erbium(III) phosphate in I41/amd
functional: rev-vdW-DF2
cell length a: 6.851 angstrom
c: 6.004 angstrom
experiment: a = 6.863, c = 6.007 Å (zircon)

LuAg2 in I4/mmm
functional: revPBE
formation energy: -0.31 eV atom⁻¹

α-bismuth sesquioxide in P21/c
functional: DFT-PBE
calculated electronic band gap: 2.29 eV
experiment: band gap 2.85 eV (α, monoclinic)

monoclinic TaNi3
functional: vdW-DF3-opt2
cell length a: 4.513 angstrom
lattice parameter b: 5.090 angstrom
c: 8.591 angstrom
lattice parameter β: 100.80 deg
experiment: a = 4.532, b = 5.125, c = 8.632 Å (quoted cell, on the paper's own axes)

monoclinic copper difluoride
functional: PBE0
cell length a: 3.366 angstrom
lattice parameter b: 4.568 angstrom
c: 5.334 angstrom
lattice parameter β: 120.44 deg
experiment: a = 3.302, b = 4.56, c = 5.352 Å (295 K, powder X-ray diffraction, on the paper's own axes)

Ti3GeC2 MAX phase
functional: BEEF-vdW
V/N: 12.4 Å³/atom

titanium(III) nitride
functional: PET-OMATPES (a learned potential that was trained on r²SCAN), at its own relaxed structure and not DFT's
formation energy: -1.92 eV atom⁻¹
experiment: formation enthalpy -336.6 kJ/mol (NaCl type)

Ba6Al4(B6O13)(B6O14)(BO3)2 in P-1
functional: r²SCAN+D4
V/N: 12.4 Å³/atom
experiment: volume 12.44 Å³/atom (290 K, diffraction)